{"compound": "Na₃MgMnO₅", "space_group": "No. 8", "method": "hybrid DFT (HSE06)", "Eg^HSE06 [eV]": 0.93}
{"compound": "LaB₃O₆", "space_group": "No. 146", "method": "DFT-PBE", "average volume per atom [Å³ per atom]": 8.9, "expt.": "LaB3O6 (C2/c): volume = 10.53 Å³/atom (diffraction)"}